Simulation summary

Task: estimate the PBE+D3 result for Al3Ga2InN6 (Cm) (+2.4% biaxial strain in the (010) plane) (remark: doubtful).
Answer: hole mass (harmonic mean over directions) 0.604 m_e

Q: What does SevenNet-l3i5 (machine-learned potential) give for Al2YLaO6 (Fm-3m) (remark: without LO-TO splitting)?
A: The highest zone-center phonon is 770 cm-1.

Q: What does LAK give for Al2Zr5C3 (R-3m)?
A: The density of states within about 0.2 eV of the Fermi level is 0.276 states/eV per atom.

Task: estimate the PET-MAD-S 1.6 (machine-learned potential) result for BiBa4Sb (I4mm) (-2.4% biaxial strain in the (001) plane, other dimensions held).
Answer: energy relative to the unstrained cell 8.934 meV/atom and mean in-plane stress, positive in tension -1.438 GPa

Q: What does PET-OMat-S (machine-learned potential) give for WHfO4 (I-4m2) (remark: doubtful: it relaxed to a cell whose proportions differ from the given one's by over 8%)?
A: The lowest optical phonon at the zone centre (negative if imaginary) is 105.0 cm⁻¹.

Task: estimate the DFT (r2SCAN) result for NiCoPBr (P3m1).
Answer: magnetic moment 0.54 μB/atom

Q: What does WC give for TaRuSn2O6 (Fm-3m)?
A: The magnetic moment is 0.05 μB/atom.

Task: estimate the SevenNet-0 (machine-learned potential) result for Nb2ZrBa3O9 (Cmmm) (remark: without LO-TO splitting).
Answer: highest zone-center phonon 590 cm-1

Q: What does mBJ give for Zn2HgCd5Se8 (P3m1)?
A: The electron effective mass is 0.17 m_e.

Q: What does PET-OMat-S (machine-learned potential) give for Ni5PtFe2 (Pmm2)?
A: The volume is 11.7 Å³/atom.

Q: What does PET-OMat-S (machine-learned potential) give for Nb6TiN7 (R-3m)?
A: The shear modulus (Hill average) is 81.56 GPa, the Young's modulus (Hill average) is 222.6 GPa, the elastic constant C11 is 381.9 GPa, the elastic constant C12 is 168.7 GPa, the elastic constant C13 is 262.2 GPa and the elastic constant C33 is 324.2 GPa.

Q: What does PBE+U give for Zn8NiMgO10 (Cm)?
A: The magnetic moment is 0.10 μB/atom.

Q: What does GLLB-SC give for W2Li2O7 (P-1) (-2% biaxial strain in the (001) plane) (remark: doubtful)?
A: The electron effective mass is 3.93 m_e.

Task: estimate the DFT (PBEsol) result for Mg4YbSrSb4 (P2/m).
Answer: formation energy -0.72 eV/atom

Task: estimate the DFT (r2SCAN) result for InAu2 (I4/mmm).
Answer: formation energy -0.18 eV/atom

Task: estimate the DFT (PBEsol) result for MnCo2 (Fd-3m) (remark: without LO-TO splitting).
Answer: highest zone-center phonon 440 cm-1

Task: estimate the RPBE result for Pt2SeTe3 (Pm) (remark: doubtful: it includes the strain energy of another functional's geometry).
Answer: formation energy -0.33 eV/atom

Q: What does PET-OMAD-S (machine-learned potential) give for ScGaAl2N4 (Pm)?
A: The volume is 11.6 Å³/atom.

Q: What does DFT (PBEsol) give for Ga2B4N3P3 (Cm)?
A: The formation energy is -0.32 eV/atom.

Q: What does DFT (r2SCAN) give for Ti3CN2 (Immm) (-1.2% biaxial strain in the (010) plane)?
A: The longest distance from C to its first shell of neighbours is 2.142 Å and the strain normal to the (010) plane is 0.530 %.

Q: What does EAM (force field) give for PdFe4 (R-3m)?
A: The volume is 12.2 Å³/atom.

Q: What does DFT (r2SCAN) give for ZnGeN2 (Ima2) (at 10 GPa)?
A: The volume is 11.9 Å³/atom.
Experiment gives ZnGeN2 (Pna21) at ambient pressure a volume of 11.40 Å³/atom (diffraction).

Q: What does MACE-MPA-0 (machine-learned potential) give for LaLu3B (Pm-3m)?
A: The volume is 26.7 Å³/atom.

Task: estimate the DFT (PBEsol) result for PdLi (P-6m2) (+3% biaxial strain in the (10-10) plane, other dimensions held).
Answer: density of states within about 0.2 eV of the Fermi level 0.342 states/eV per atom, mean Fermi velocity 7.219 10⁵ m/s, energy relative to the unstrained cell 13.34 meV/atom and mean in-plane stress, positive in tension 5.196 GPa